Simulation summary

compound; space group; case; theory; remark; result; expt.
AlGa3InP5; R3m, no. 160; +0.75% biaxial strain in the (0001) plane; r²SCAN; without LO-TO splitting; highest-frequency Γ mode without LO–TO splitting 455 cm-1; -
SnWSe4; P3m1, no. 156; -; PET-OMat-S (machine-learned potential); doubtful: it includes the strain energy of another functional's geometry; formation energy -0.20 eV per atom; -
CoRh; P3m1, no. 156; +2.4% biaxial strain in the (0001) plane, other dimensions held; MACE-MPA-0 (machine-learned potential); -; "energy relative to the unstrained structure 24.65 meV atom⁻¹; mean in-plane stress σ∥ (positive = tensile) 11.91 GPa"; -
In9NiCoK; P-6m2, no. 187; +1.2% biaxial strain in the (10-10) plane; GGA-PBE; doubtful: the k-mesh, or the interpolation on it, may be too coarse; average DOS within approximately ±0.4 eV of the Fermi level 0.335 states/eV per atom; -
MnCo; P-6m2, no. 187; -; GGA-PBEsol; -; atomic volume 10.0 Å^3/atom; -
AuCu3-type In3Y; Pm-3m, no. 221; -; vdW-DF-cx; without LO-TO splitting; highest-frequency Γ mode without LO–TO splitting 168 cm-1; -
SnSiC2; P63mc, no. 186; +1.5% shear strain between [1-100] and [0001]; GGA-PBE; -; "hole effective mass mh* harmonically averaged over directions 0.474 m0; energy relative to the unstrained structure 0.889 meV atom⁻¹; shearing stress 1.383 GPa"; -
HfAuGa; P-6m2; +1.5% biaxial strain in the (0001) plane; GGA-PBE; -; atomic volume 18.6 Å^3/atom; -
HfO2; C2/m; -; GGA-PBEsol; -; average Hf-site bond length (first coordination sphere) 2.065 Å; -
HgZn3S4; P3m1; +0.75% biaxial strain in the (0001) plane; PW91; -; hole effective mass mh* harmonically averaged over directions 0.395 m0; -
CdZnSeTe; R3m; -1.2% biaxial strain in the (10-10) plane; Stillinger-Weber (force field); without LO-TO splitting; highest-frequency Γ mode without LO–TO splitting 305 cm-1; -
scandium orthoniobate; I-4m2, no. 119; -; revTPSS; -; computed direct gap Eg,dir 2.273 eV; ScNbO4 (monoclinic wolframite-type, P2/c): band gap 4.8 eV (powder, UV-vis diffuse reflectance)
AgLiH2; R-3m, no. 166; -; HSE06@PBE; -; computed VBM–CBM gap 1.35 eV; -
ZrHfN2O; Cm, no. 8; -; GGA-PBEsol; -; formation energy -2.30 eV per atom; -
AlInAs2; P-3m1; at 1 GPa; LDA; -; average DOS within approximately ±0.2 eV of the Fermi level 0.452 states/eV per atom; -
Al2Ga2P3Sb; Pm, no. 6; -; GFN1-xTB (tight binding); -; lowest zone-centre optic mode frequency (negative when imaginary) 48.16 cm-1; -